DFT results

In experiments on NaNO3 (R-3c), the highest zone-centre phonon is 1384 cm⁻¹ (powder, film, micro-Raman). We ran GGA-PBEsol on calcite-type NaNO3 (ε_biax = +1.5% in the (0001) plane) (remark: without LO-TO splitting) and found that its maximum zone-center phonon frequency (no LO-TO splitting) is 1409 cm-1.
We ran r²SCAN+D3(BJ)-ATM on fluorite-type SrCl2 in Fm-3m (remark: without LO-TO splitting) and found that its maximum zone-center phonon frequency (no LO-TO splitting) is 187 cm-1.
When ordered Ta1.5Nb1.5Ge in R32 is calculated with PET-OMAD-S (machine-learned potential), the B0 is 170 GPa.
We ran GGA-PBE on LuLaMgO4 in I4mm and found that its volume is 12.9 Å3/atom.